- marcasite FeTe2 (space group Pnnm): r²SCAN volume 21.2 Å³ per atom [experiment: volume 21.44 Å³/atom (diffraction)]
- TiTaAl$_{6}$ (space group Cmmm), neutral Al monovacancy (V$_{\mathrm{Al}}$) (site 1 of 3), supercell of 32 atoms: GGA-PBEsol density of states within about 0.4 eV of the Fermi level 0.432 states/eV per atom
- PbSe (space group Cmcm), nanosheet, layer number N = 1: rev-vdW-DF2 hole mass (harmonic mean over directions) 0.131 m_e
- YSc$_{4}$N$_{5}$ (space group I4/m): PET-MAD-S 1.6 (machine-learned potential) elastic constant C44 153.3 GPa, Poisson's ratio (Hill average) 0.170, longitudinal speed of sound in a polycrystal 9.008 km/s, transverse speed of sound in a polycrystal 5.680 km/s, elastic Debye temperature 813.2 K
- TiSnS4 (space group C2/m), sheet, 1 layer: GGA-PBE calculated band gap 0.00 eV
- B$_{3}$N$_{2}$P (space group P3m1), (11$\bar{2}$0)-oriented surface, 6.9 Å thick film: GGA-PBE calculated smallest direct gap 0.641 eV
- zinc-blende ZnS (space group F$\bar{4}$3m), neutral native Zn interstitial (Zn$_{\mathrm{i}}$), supercell size: 32 atoms, chemical potential limit: Zn-rich: DFT-LDA formation energy 3.91 eV
- wurtzite MgO (space group P63mc), neutral O vacancy, 48-atom cell, O-rich: GGA-PBEsol (remark: doubtful: it includes the strain energy of another functional's geometry) formation energy 6.23 eV
- ordered Hf$_{0.5}$Zr$_{0.25}$Ti$_{0.25}$O$_{2}$ (space group Cmm2), neutral O monovacancy (V$_{\mathrm{O}}$) (site 4 of 4), 24-atom host supercell, chemical potentials taken from the elemental phases: GGA-PBEsol (remark: doubtful: it includes the strain energy of another functional's geometry) formation energy 6.38 eV
- ordered Zn$_{0.5}$Cd$_{0.5}$Ga$_{2}$O$_{4}$ (space group F$\bar{4}$3m): LDA (VWN) (remark: doubtful) hole mass (harmonic mean over directions) 2.045 m_e
- rock-salt YN (space group Fm$\bar{3}$m), (110)-oriented surface, 6.9 Å thick film: r²SCAN mean distance to the nearest neighbour 2.232 Å, distance between the film's outermost nuclei 4.972 Å, shortest distance between two atoms 2.224 Å
- GeSi$_{5}$ (space group P$\bar{3}$m1), neutral interstitial Cu atom (Cu$_{\mathrm{i}}$), supercell of 48 atoms: B3LYP calculated gap between filled and empty levels 0.000 eV